beta-PbO in Pbcm was studied in r2SCAN+rVV10, where its mean atomic volume equals 19 Å^3/atom. Experimentally, PbO (Pbcm) has a volume of 19.30 Å³/atom (diffraction). Within r2SCAN, Ag3AsO3 in R3c ((0001) plane strained biaxially by +1.5%, remaining dimensions unchanged) is found to have a hole effective mass m_h* harmonically averaged over directions of 1.113 m₀, a total energy per atom referenced to zero strain of 2.748 meV/atom and an average in-plane normal stress (+ tensile, − compressive) of 2.257 GPa. GdCdAsO in P4/nmm ((001) biaxial strain, ε = -2.4%) was studied in PBEsol, where its net spin moment equals 1.8 μB per atom. ordered AlP0.5As0.5 in R3m ((10-10) biaxial strain, ε = -2.4%) was studied in GFN1-xTB (tight binding), where its mean atomic volume equals 21 Å^3/atom.